When Be2Hg2ZnTe5 (I-4m2) is calculated with DFT (PBEsol) (remark: without LO-TO splitting), the highest-frequency Γ mode without LO–TO splitting is 451 1/cm.
We ran PET-OMAD-S (machine-learned potential) on AuInSe2 (R-3m) (remark: without LO-TO splitting) and found that its highest-frequency Γ mode without LO–TO splitting is 256 1/cm.
In experiments on S (R-3), the highest zone-centre phonon is 471 cm⁻¹ (183 K, Raman). When rhombohedral S (R-3) is calculated with r2SCAN+D3(BJ) (remark: without LO-TO splitting), the highest-frequency Γ mode without LO–TO splitting is 475 1/cm.
When BaAgBiS3 (P2_1/m) is calculated with MACE-MPA-0 (machine-learned potential) (remark: without LO-TO splitting), the highest-frequency Γ mode without LO–TO splitting is 261 1/cm.
When Y3Ni2Hg3 (P-62m) is calculated with MACE-MPA-0 (machine-learned potential) (remark: without LO-TO splitting), the highest-frequency Γ mode without LO–TO splitting is 137 1/cm.
We ran PET-OMat-S (machine-learned potential) on antiperovskite La3InN (Pm-3m) (+1.5% biaxial strain in the (001) plane) (remark: without LO-TO splitting) and found that its highest-frequency Γ mode without LO–TO splitting is 299 1/cm.
When Ca2CdZnSe4 (I-42m) is calculated with PET-OMat-S (machine-learned potential) (remark: without LO-TO splitting), the highest-frequency Γ mode without LO–TO splitting is 220 1/cm.
When Al8NAs4Sb3 (R3m) is calculated with PET-OMat-S (machine-learned potential) (remark: without LO-TO splitting), the highest-frequency Γ mode without LO–TO splitting is 679 1/cm.
We ran SevenNet-0 (machine-learned potential) on GaSc7N8 (R-3m) (remark: without LO-TO splitting) and found that its highest-frequency Γ mode without LO–TO splitting is 662 1/cm.
When SnPtS4 (I4_1md) is calculated with DFT (PBEsol) (remark: without LO-TO splitting), the highest-frequency Γ mode without LO–TO splitting is 403 1/cm.
We ran MACE-MPA-0 (machine-learned potential) on Nb3TiO8 (Pmmm) (remark: without LO-TO splitting) and found that its highest-frequency Γ mode without LO–TO splitting is 562 1/cm.
When YCo2Sb2 (I4/mmm) is calculated with DFT (PBEsol) (remark: without LO-TO splitting), the highest-frequency Γ mode without LO–TO splitting is 270 1/cm.
When Zr6NiSe2 (P-62m) is calculated with SevenNet-l3i5 (machine-learned potential) (remark: without LO-TO splitting), the highest-frequency Γ mode without LO–TO splitting is 234 1/cm.
We ran DFT (PBEsol) on RuAl5 (P4/mmm) (remark: without LO-TO splitting) and found that its highest-frequency Γ mode without LO–TO splitting is 384 1/cm.
We ran MACE-MPA-0 (machine-learned potential) on RuCu4Al2 (I4mm) (remark: without LO-TO splitting) and found that its highest-frequency Γ mode without LO–TO splitting is 278 1/cm.
When Ti6RuPd (Pm-3) is calculated with MACE-MPA-0 (machine-learned potential) (remark: without LO-TO splitting), the highest-frequency Γ mode without LO–TO splitting is 279 1/cm.
When Cs4Ag2PAs (Amm2) is calculated with DFT (PBEsol) (remark: without LO-TO splitting), the highest-frequency Γ mode without LO–TO splitting is 287 1/cm.
When Pd8Zn3 (C2/m) is calculated with SevenNet-0 (machine-learned potential) (remark: without LO-TO splitting), the highest-frequency Γ mode without LO–TO splitting is 179 1/cm.
When UPt4Ag (F-43m) is calculated with PET-OMat-S (machine-learned potential) (remark: without LO-TO splitting), the highest-frequency Γ mode without LO–TO splitting is 253 1/cm.
When Cu5In2 (Cccm) is calculated with PET-OMat-S (machine-learned potential) (remark: without LO-TO splitting), the highest-frequency Γ mode without LO–TO splitting is 223 1/cm.
We ran PET-OMAD-S (machine-learned potential) on ordered Sn0.4Ge0.6S (Immm) (remark: without LO-TO splitting) and found that its highest-frequency Γ mode without LO–TO splitting is 229 1/cm.
We ran DFT (PBEsol) on B3P2As (Pmm2) (remark: without LO-TO splitting) and found that its highest-frequency Γ mode without LO–TO splitting is 793 1/cm.
We ran EAM (force field) on Pd5Ni (P-62m) (remark: without LO-TO splitting) and found that its highest-frequency Γ mode without LO–TO splitting is 214 1/cm.
When SrSnHf2O6 (R3) is calculated with DFT (PBEsol) (remark: without LO-TO splitting), the highest-frequency Γ mode without LO–TO splitting is 664 1/cm.
When W3Se4 (R-3) is calculated with GFN1-xTB (tight binding) (remark: without LO-TO splitting), the highest-frequency Γ mode without LO–TO splitting is 271 1/cm.
We ran DFT (PBEsol) on Y2RuNiGe4 (Amm2) (remark: without LO-TO splitting) and found that its highest-frequency Γ mode without LO–TO splitting is 302 1/cm.
We ran PET-OMat-S (machine-learned potential) on Ta4Ru2NiAl9 (P4mm) (remark: without LO-TO splitting) and found that its highest-frequency Γ mode without LO–TO splitting is 372 1/cm.
When ordered Sb2Se0.5Te2.5 (Imm2) is calculated with SevenNet-l3i5 (machine-learned potential) (remark: without LO-TO splitting), the highest-frequency Γ mode without LO–TO splitting is 136 1/cm.
We ran DFT (PBEsol) on Gd3O2F4 (I4/mmm) (remark: without LO-TO splitting) and found that its highest-frequency Γ mode without LO–TO splitting is 504 1/cm.
We ran DFT (PBEsol) on Ru3PtAl4 (Pmmm) (remark: without LO-TO splitting) and found that its highest-frequency Γ mode without LO–TO splitting is 355 1/cm.
When NaC9H7O7 (P-1) (ε_[001] = -0.5%, uniaxial) is calculated with r2SCAN+D3(BJ) (remark: without LO-TO splitting), the highest-frequency Γ mode without LO–TO splitting is 3589 1/cm.
When KB2BiO6 (R-3) is calculated with DFT (PBEsol) (remark: without LO-TO splitting), the highest-frequency Γ mode without LO–TO splitting is 1201 1/cm.